We ran DFT (LDA) on GaAlAsSb in R3m and found that its theoretical bandgap is 0.4 eV.
We ran DFT-r2SCAN on Al<sub>4</sub>GaInAs<sub>6</sub> in C222 (+2.4% biaxial strain in the (001) plane) and found that its theoretical bandgap is 1.4 eV.
When LiAgS$_{2}$ in Pnnm, no. 58 is calculated with optB88-vdW, the theoretical bandgap is 0.4 eV.
When andalusite (Al$_{2}$SiO$_{5}$) (uniaxially strained by +4.5% along [001]) is calculated with HSE06@PBE, the theoretical bandgap is 6.5 eV. Measurements on unstrained Al2SiO5 (andalusite, Pnnm) find a band gap of 9.2 eV (300 K, normal-incidence specular reflectance).
When NiB in P6$_{3}$/mmc, no. 194 ((0001) plane strained biaxially by +3%) is calculated with RPBE, the theoretical bandgap is 0.0 eV. In the lab, unstrained NiB (Cmcm) shows a band gap of 0 eV (metallic, no gap).
We ran PBE0 on In$_{2}$Al$_{3}$BN$_{6}$ in Cm, no. 8 (same cell size and shape as Ga$_{2}$Al$_{3}$BN$_{6}$) and found that its theoretical bandgap is 4.1 eV.
When GaAlO$_{3}$ in R3m, no. 160 (uniaxially strained by -2% along [1-100]) is calculated with HSE06@PBE, the theoretical bandgap is 3.7 eV. Experimentally, GaAlO3 (alloy, R-3c) has a band gap of 6.45 eV (film, XPS energy-loss onset).
When GaAl$_{3}$B$_{2}$N$_{6}$ in P3m1, no. 156 is calculated with GW (G0W0@PBE), the theoretical bandgap is 4.9 eV.